Simulation summary

## Nb$_2$Zr$_3$MoN$_6$ (space group P$\bar{6}$m2)
r²SCAN results
density of states within about 0.4 eV of the Fermi level: 0.431 states/eV per atom

## Nb2VRh (space group P4/mmm)
GGA-PBEsol results
elastic constant C13: 169.0 GPa
elastic constant C33: 319.7 GPa
elastic constant C44: 46.01 GPa
Drude plasma energy (mean over directions): 4.170 eV
Drude plasma energy (in the basal plane): 4.475 eV
Drude plasma energy (along c): 3.480 eV

## SbGa$_3$N$_2$As$_2$ (space group P3m1)
PBEsol+D3(BJ) results
density of states within about 0.2 eV of the Fermi level: 0.213 states/eV per atom

## AlRu$_3$Ti$_4$ (space group P4/mmm)
GGA-PBEsol results
formation energy: -0.64 eV/atom

## MoW$_2$S$_5$Se (space group Cm)
SCAN+rVV10 results
formation energy: -0.88 eV/atom

## CuYP$_2$ (space group I$\bar{4}$m2)
r²SCAN results
resistivity from phonons at 300 K (in the basal plane): 87.23 μΩ cm
resistivity from phonons at 300 K (along c): 86.62 μΩ cm
electron-phonon coupling constant λ: 0.814
electrons' mean free path at 300 K: 3.580 nm

## OsSrRb$_2$O$_6$ (space group Fm$\bar{3}$m)
GGA-PBEsol results
formation energy: -1.73 eV/atom

## GaNiY$_2$ (space group P4/mmm)
rMS-RPBEl results
remark: doubtful
mean Fermi velocity: 3.870 10⁵ m/s

## Bi$_2$Sr$_2$O$_2$S$_3$ (space group C2/m)
r²SCAN results
volume: 22.9 Å³/atom

## Ru$_2$NbTi (space group P4/mmm), [100]–[001] shear strain: +2.4%
GGA-PBEsol results
remark: without LO-TO splitting
highest zone-center phonon: 258 cm-1

## 1T-palladium diselenide (space group P$\bar{3}$m1), -1% axial strain in the [0001] direction
SCAN results
volume: 20.2 Å³/atom
experimental value: unstrained PdSe2 (Pbca): volume = 21.20 Å³/atom (diffraction)

## Cd$_2$Ba$_2$O$_2$SeTe (space group P3m1)
HSE results
theoretical band gap: 1.73 eV